First-principles data

According to r2SCAN+rVV10, KCu2TaSe4 (Ama2) has an average volume per atom of 25.3 Å³ per atom. In the lab, KCu2TaSe4 (Ama2) shows a volume of 25.52 Å³/atom (diffraction).

At the optB86b-vdW level, AlGeTe (R-3m) shows an average volume per atom of 28.4 Å³ per atom.

According to r2SCAN+rVV10, Al4CO4 (Cmc21) has an average volume per atom of 12.3 Å³ per atom. In experiments on Al4CO4 (Cmc21), the volume is 12.46 Å³/atom (diffraction).

According to DFT-r2SCAN, NbCrAl (Amm2) has an average volume per atom of 15.0 Å³ per atom.